{"compound": "HfCuGa", "space_group": "P63/mmc, No. 194", "method": "r2SCAN", "formation energy [eV per atom]": -0.42}
{"compound": "OsAl", "space_group": "P4/nmm, No. 129", "method": "r2SCAN", "formation energy [eV per atom]": -0.22, "experiment": "OsAl (Pm-3m): formation enthalpy -77 kJ/mol (powder, direct synthesis calorimetry)"}